First-principles data

| compound | symmetry | case | method | remark | result | experiment |
|---|---|---|---|---|---|---|
| PtFe₃O | No. 221 | all spins aligned parallel | GGA-PBEsol | - | DOS near EF (about ±0.2 eV) 0.856 states/eV per atom; spin polarization near EF -78.48 %; max. atomic spin moment ms 2.475 μB | - |
| Sn₂VSe₆ | No. 12 | +3% [010] uniaxial strain | HSE06+D3(BJ) | - | theoretical band gap Eg 0.00 eV | - |
| Mn₃CoFe₂ | No. 10 | - | AM05 | - | DOS near EF (about ±0.4 eV) 1.316 states/eV per atom; max. atomic spin moment ms 0.978 μB | - |
| BeHgP | No. 194 | - | LDA | - | cell volume per atom 16.5 Å³/atom | - |
| Ag₂Ba | No. 191 | - | r²SCAN | - | DOS near EF (about ±0.2 eV) 0.380 states/eV per atom; Fermi-surface average of vF 6.132 10⁵ m/s; GH 15.87 GPa; Young's modulus (Voigt–Reuss–Hill average) 41.65 GPa; C11 69.35 GPa; C12 39.29 GPa | - |
| samarium disulfide (SmS₂) | No. 14 | - | GGA-PBEsol | - | net magnetic moment μ 1.71 Bohr magnetons per atom | - |
| Re₂Sn₂S₃Te₅ | No. 156 | - | optB88-vdW | - | DOS near EF (about ±0.4 eV) 0.732 states/eV per atom | - |
| TiPdSi | P63mc | - | HSEsol | - | cell volume per atom 14.7 Å³/atom | - |
| Pt2Al3 | P-3m1 | +2% uniaxial strain along [11-20] | HSE12s | - | theoretical band gap Eg 0.00 eV | - |
| Zn₄Cu₄ScYSr₂ | No. 12 | at the lattice parameters of Sr₂YScAu₄Zn₄ | r²SCAN | doubtful: the result may have an error that comes from the set-up or the analysis | first-shell ⟨d⟩ at the Cu site 2.714 angstrom | - |
| Gd2Ni8SiGe | Immm | - | r²SCAN | - | DOS near EF (about ±0.4 eV) 0.612 states/eV per atom; spin polarization near EF 6.34 %; max. atomic spin moment ms 7.074 μB | - |
| B2 WMo | Pm-3m | -1% biaxial strain in the (001) plane | SevenNet-0 (machine-learned potential) | without LO-TO splitting | highest Γ-point phonon frequency 109 cm-1 | - |
| TiCa₄SiO₈ | No. 65 | - | rigid-ion Morse (force field) | - | cell volume per atom 11.7 Å³/atom | - |
| CoV₃ | No. 223 | -1% [001] uniaxial strain | r²SCAN | - | theoretical band gap Eg 0.00 eV | - |
| MoLi₂NaO₄ | No. 112 | - | GGA-PBEsol | - | formation energy per atom -1.96 eV/atom | - |
| bismuthinite (bismuth sulfide) | - | (100) in-plane biaxial strain of +1.5% | rev-vdW-DF2 | - | cell volume per atom 25.4 Å³/atom | unstrained Bi2S3 (Pnma): volume 24.91 Å³/atom (diffraction) |